First-principles data

r²SCAN run on Y4Ir2Cu (space group R-3m) finished: Cu-site Vzz = 0.08 ×10²¹ V/m², EFG asymmetry parameter η at the Cu site = 0.00, Cu NQCC (absolute value) = 0.407 MHz, highest nuclear quadrupole resonance frequency of copper = 0.204 MHz
r²SCAN run on Er3Co2Ge4 (space group C2/m) finished: number of 4p electrons per germanium atom in filled states = 3.0, germanium 4p band centre (filled states only, Fermi level at zero) = -3.17 eV
r²SCAN run on Cr2N (space group P2/c) finished: V/N = 11 Å³ per atom; vs experimental value: Cr2N (P-31m): volume = 9.97 Å³/atom (diffraction)
r²SCAN+rVV10 run on Tl2Np3SnS8 (space group R3m) finished: density-of-states mass of conduction electrons = 13 m_e, electron effective density of states (Nc) at 300 K = 1.1e+21 cm⁻³, E(next same-spin CB) − E(lowest CB) = 0.00 eV, effective hole mass = 1.2 m_e, m*_DOS,h = 1.5 m_e, 300 K effective density of valence-band states NV = 4.5e+19 cm⁻³
r²SCAN run on Ca8MgRh2 (space group C2/m) finished: lightness (L*) = 81, color coordinate a* = -1, CIELAB yellow-blue coordinate b* = 9, chroma (C*ab) = 9
HSE06 run on type-I clathrate Si (space group Pm-3n) finished: theoretical electronic band gap = 1.9 eV; vs experimental value: Si (cubic, Fd-3m): band gap = 1.12 eV (298 K)
r²SCAN run on Ta3VIr4 (space group P2/m) finished: imaginary part of the dielectric constant due to interband transitions at 3 eV = 27, imaginary part of the dielectric constant due to interband transitions at 5 eV = 14
r²SCAN run on Rh2Cu3Zn3 (space group Pmmm) finished: number of 4d electrons per rhodium atom in filled states = 8.8, rhodium 4d band centre (filled states only, Fermi level at zero) = -2.25 eV, number of 3d electrons per copper atom in filled states = 9.8, copper 3d band centre (filled states only, Fermi level at zero) = -2.78 eV, number of 3d electrons per zinc atom in filled states = 10, zinc 3d band centre (filled states only, Fermi level at zero) = -7.29 eV
r²SCAN run on TcP3 (space group Pnma) finished: G-modulus = 132 GPa, elastic modulus (E) = 315 GPa, Poisson's ratio σ = 0.19, density = 5.14 g/cc, bulk modulus = 165 GPa, elastic anisotropy (universal index) = 0.36
r²SCAN run on VCrMnIr (space group F-43m) finished: V/N = 14 Å³ per atom
r²SCAN run on Mg2In6Sn (space group P-1) finished: Mg-site Vzz = 0.58 ×10²¹ V/m², EFG asymmetry parameter η at the Mg site = 0.85, Mg NQCC (absolute value) = 2.77 MHz, highest nuclear quadrupole resonance frequency of magnesium = 0.751 MHz, Sn-site Vzz = -12.7 ×10²¹ V/m², EFG asymmetry parameter η at the Sn site = 0.47
r²SCAN run on FrCu(SO4)2 (space group P-1) finished: theoretical electronic band gap = 1.2 eV
r²SCAN run on Zr4AgAu3 (space group P4mm) finished: mean imaginary dielectric constant ε₂ due to interband transitions at wavelengths of 800 to 2500 nm = 20
r²SCAN+U+rVV10 shifted to the HSE06 gap run on MnIn2SnCl6 (space group R-3) finished: direct absorption edge (α = 1 μm⁻¹) = 3.66 eV, theoretical offset of the absorption onset above the band gap = 0.43 eV, direct absorption edge (α = 10 μm⁻¹) = 3.98 eV, absorption coefficient at 589 nm from direct transitions = 0.00 per μm, ideal solar cell efficiency for a 0.5 μm thick absorber with direct absorption only = 0.8 %
r²SCAN run on ordered LaMg0.5Zn1.5Pd2 (space group P-4m2) finished: Pd–Zn nearest-neighbor distance = 2.53 angstrom, Mg–Pd nearest-neighbor distance = 2.65 angstrom, La–Zn nearest-neighbor distance = 3.24 angstrom
r²SCAN+rVV10 run on Cs3InI4 (space group Cmmm) finished: In–I nearest-neighbor distance = 3.57 angstrom, Cs–I nearest-neighbor distance = 3.75 angstrom